formula; symmetry; case; method; remark; result; experiment
AuCl3; P2_1/c; -; BEEF-vdW; -; mean atomic volume 31.5 Å³/atom; volume 26.81 Å³/atom (diffraction)
ZrTe3O8; Ia-3; -; PBEsol; of the electrons alone, at long wavelengths; "refractive index 2.22; birefringence 0.000"; -
sinoite (Si2ON2); -; -; BEEF-vdW; -; "unit-cell edge length a 8.939 Å; b 5.517 Å; cell length c 4.883 Å"; a = 8.871, b = 5.491, c = 4.85 Å (diffraction, on the paper's own axes)
A15 SnV3; Pm-3n; -; optB86b-vdW; -; magnetic moment per atom 0.00 μB per atom; -
rutile MgF2; P42/mnm; -; PBEsol, harmonic, on the crystal relaxed again in that; without LO-TO splitting; top zone-centre optical mode 500 cm^-1; highest zone-centre phonon 515 cm⁻¹ (polarized Raman scattering at room temperature)
Ti2CS; P63/mmc; -; rVV10; -; mean atomic volume 12.8 Å³/atom; volume 12.49 Å³/atom (diffraction)
Cs2CuCl4; Pnma; -; vdW-DF3-opt2; -; "c33 28.7 GPa; c44 2.0 GPa; c66 4.5 GPa"; -
Sn2P2Se6; P2_1/c; -; HSE06+D3; -; calculated bandgap energy 1.50 eV; band gap 1.73 eV (single crystal)
HoPO4; I4_1/amd; -; HSEsol; -; "unit-cell edge length a 6.818 Å; cell length c 5.946 Å"; a = 6.877, c = 6.018 Å (diffraction)
HfAu; P4/nmm; -; r²SCAN+rVV10; -; enthalpy of formation -0.59 eV per atom; -
SbTeI; C2/m; -; PBE; -; calculated bandgap energy 0.90 eV; SbTeI (phase not stated): optical gap 1.28 eV (in the basal plane, E perpendicular to c)
Fe2B2O5; P-1; on the r2SCAN+U structure; r²SCAN with its own U and V; -; spin moment at the Fe site 3.46 μB; -